According to DFT (PBEsol), Li₂PdH₄ (I4/mmm) (-3% (001) biaxial strain) has a volume of 8.7 Å³ per atom.
According to DFT (PBE), Ti3Si3N8 (P-6) has a lowest optical phonon at the zone centre (negative if imaginary) of 125.2 cm⁻¹ and a mean electronic relative permittivity of 6.479.
At the SCAN level, Fe₆PtNi (P4/mmm) (remark: doubtful: it includes the strain energy of another functional's geometry) shows a formation energy of -0.17 eV per atom.
In the lab, Mg0.5Zn0.5O (alloy) shows a band gap of 4.5 eV (film). According to DFT (PBEsol), ordered Mg₀.₅Zn₀.₅O (Pm) has a computed band gap of 1.57 eV.
At the vdW-DF2 level, ordered KCl₀.₅Br₀.₅ (R3̄m) (-3% biaxial strain parallel to (0001), zero out-of-plane strain) shows an energy relative to the unstrained cell of 8.589 meV/atom and a mean in-plane stress, positive in tension of -1.411 GPa.
At the PBE+D3 level, an ultrathin sheet of In₂S₃ shows a mean in-plane Young's modulus of the sheet of 84.46 N/m.
According to Stillinger-Weber (force field), ordered Zn₀.₇₅Cd₀.₂₅S₀.₅Se₀.₂₅Te₀.₂₅ (Cm) has a volume of 23.9 Å³ per atom.
According to DFT (PBEsol), Ca3WO6 (R-3) (at 8 GPa) has a lowest optical phonon at the zone centre (negative if imaginary) of 97.73 cm⁻¹, a mean electronic relative permittivity of 4.108, a long-wavelength refractive index (mean over directions) of 2.027 and a birefringence (extraordinary less ordinary index) of -0.049.
At the BLYP level, ordered Sn₀.₇₅Si₀.₂₅O₂ (Cmmm) (+1% (100) biaxial strain) shows a mean electron effective mass of 0.20 electron masses.
At the HSE06@PBE level, MgCd2Zn3O6 (C222) (+1% biaxial strain in the (010) plane, other dimensions held) shows a computed smallest direct gap of 1.991 eV.
According to SevenNet-0 (machine-learned potential), LuInO₃ (Pnma) has a formation energy of -2.58 eV per atom.
According to MACE-MPA-0 (machine-learned potential), Hf₂Mo₃N₅ (I4/mmm) has an elastic constant C44 of 56.88 GPa, a Poisson's ratio (Hill average) of 0.355, a longitudinal speed of sound in a polycrystal of 6.250 km/s, a transverse speed of sound in a polycrystal of 2.964 km/s and an elastic Debye temperature of 445.3 K.
According to MS2, HgHfNSb (P3m1) has a mean Fermi velocity of 2.515 10⁵ m/s.
According to DFT (LDA), ZrTi₂Pb₂Sn₂ (Fmmm) (remark: doubtful: it relaxed to a cell whose proportions differ from the given one's by over 8%) has a volume of 20.9 Å³ per atom.
According to DFT (PBE), ordered SnS₁.₂₅Se₀.₇₅ (Cm) (-1% (001) biaxial strain) (remark: doubtful) has a hole mass (harmonic mean over directions) of 0.712 m_e.
In the lab, W (Im-3m) shows a density of 19.3 g/cm³ (cubic) and a = 3.16 Å (bcc, pyrolytic deposit). According to DFT (PBEsol), W (Im-3m) has a density of 19.42 g/cm³, a mean distance to the nearest neighbour of 2.734 Å, a lattice constant a of 3.156 Å and a mean distance from the W site to its 8 nearest neighbours of 2.734 Å.
When unstrained V3Si (A15, Pm-3n) is measured, the density is 5.67 g/cm³ (fast-neutron irradiated, hydrostatic weighing). When unstrained V3Si (Pm-3n) is measured, a = 4.71 Å. At the DFT (r2SCAN) level, cubic V₃Si (+1% (111) biaxial strain) shows a lattice constant a of 4.692 Å, a density of 5.818 g/cm³, a mean distance to the nearest neighbour of 2.415 Å, a shortest distance from Si to its first shell of neighbours of 2.622 Å, a longest distance from Si to its first shell of neighbours of 2.624 Å and a strain normal to the (111) plane of -1.082 %.
At the MACE-MPA-0 (machine-learned potential) level, Ag₂BiAsSnS₆ (P312) shows a lowest optical phonon at the zone centre (negative if imaginary) of -74.20 cm⁻¹.
According to DFT (PBEsol), Fe2PtNi (Pmmm) (+3% biaxial strain in the (001) plane) has a longest distance from Pt to its first shell of neighbours of 2.694 Å and a strain normal to the (001) plane of -1.620 %.
According to GFN1-xTB (tight binding), TiSSe (P-3m1) (remark: doubtful: it relaxed to a cell whose proportions differ from the given one's by over 8%) has a volume of 18.2 Å³ per atom.
At the DFT (PBEsol) level, PtNi₃SiGe₃ (Pm) (-1.6% (001) biaxial strain) shows a volume of 13.4 Å³ per atom.
At the PBE+D3(BJ) level, GaB₃N₂Sb₂ (Cm) (remark: doubtful) shows a density of states within about 0.2 eV of the Fermi level of 0.099 states/eV per atom.
According to DFT (PBEsol), Pb3CdSe2Te2 (R3m) (+1.5% shear strain between [11-20] and [1-100]) (remark: doubtful) has a mean electron effective mass of 0.18 electron masses.
According to LDA+U, CrSBr (Pmmn) (spins alternating (010) planes) (remark: doubtful: it includes the strain energy of another functional's geometry) has an energy relative to the ferromagnetic start of 53.36 meV per Cr atom.